HSE06 hybrid DFT predicts that monoclinic BaZnTeO₅ (space group C2/c, #15) has a calculated energy band gap of 3.32 eV. r2SCAN+rVV10 gives Na2MnZr2Se6 (space group C2/m) a calculated energy band gap of 1.00 eV. HSE06 hybrid DFT predicts that Tl4BiPa3O12 (space group Im-3m) has a calculated energy band gap of 1.79 eV. HSE06 hybrid DFT gives monoclinic La₂NI₃ (space group C2/m, #12) a calculated energy band gap of 2.34 eV. r2SCAN meta-GGA gives orthorhombic YIrZn₂ (space group Pnma, #62) a calculated energy band gap of 0.00 eV. HSE06 hybrid DFT gives Li2WF6 (space group P42/mnm) a calculated energy band gap of 2.01 eV. HSE06 hybrid DFT gives rhombohedral SrNb₂O₃(PO₄)₂ (space group R-3m, #166) a calculated energy band gap of 3.38 eV. r2SCAN+U+rVV10 predicts that CsPbVI6 (space group P1) has a calculated energy band gap of 0.92 eV. HSE06 hybrid DFT predicts that C6H18N2O10Te2V2 (space group P21/c) has a calculated energy band gap of 4.32 eV. HSE06 hybrid DFT gives monoclinic Ca₂B₂O₅ (calcium pyroborate) (space group P2₁/c, #14) a calculated energy band gap of 6.52 eV. r2SCAN meta-GGA predicts that monoclinic In₈Ga₂Bi (space group C2/m, #12) has a calculated energy band gap of 0.00 eV. HSE06 hybrid DFT predicts that tetragonal SrMg₂V₂O₈ (space group I4₁cd, #110) has a calculated energy band gap of 5.22 eV. HSE06 hybrid DFT gives monoclinic SrCCl (space group C2/m, #12) a calculated energy band gap of 5.09 eV. HSE06 hybrid DFT gives orthorhombic ordered Hg₀.₂₅Zn₀.₇₅O (space group Pmn2₁, #31) a calculated energy band gap of 1.23 eV. r2SCAN+rVV10 predicts that monoclinic Ag₃PuCl₈ (space group C2/m, #12) has a calculated energy band gap of 0.00 eV. HSE06 hybrid DFT predicts that orthorhombic AcCuZr₂N₄ (space group Cmcm, #63) has a calculated energy band gap of 0.83 eV. HSE06 hybrid DFT predicts that monoclinic K₂SnF₈ (space group C2/m, #12) has a calculated energy band gap of 6.15 eV. HSE06 hybrid DFT gives Na3PaF8 (space group I4/mmm) a calculated energy band gap of 6.63 eV. HSE06 hybrid DFT gives KRaYB6O12 (space group R3) a calculated energy band gap of 6.87 eV. r2SCAN meta-GGA predicts that hexagonal Mo₂Ni₃Ge (space group P6₃/mmc, #194) has a calculated energy band gap of 0.00 eV. HSE06 hybrid DFT predicts that hexagonal SrCdOSe (space group P6₃mc, #186) has a calculated energy band gap of 2.45 eV. HSE06 hybrid DFT gives tetragonal SrPdBN (space group P4/nmm, #129) a calculated energy band gap of 0.23 eV. HSE06 hybrid DFT predicts that hexagonal NiNb₃Se₆ (space group P6₃22, #182) has a calculated energy band gap of 0.00 eV. In experiments on Cs4PbBr6 (R-3c), the optical gap is 3.94 eV (single crystal, 295 K, optical absorption). HSE06 hybrid DFT gives zero-dimensional perovskite tetracesium lead hexabromide a calculated energy band gap of 4.72 eV.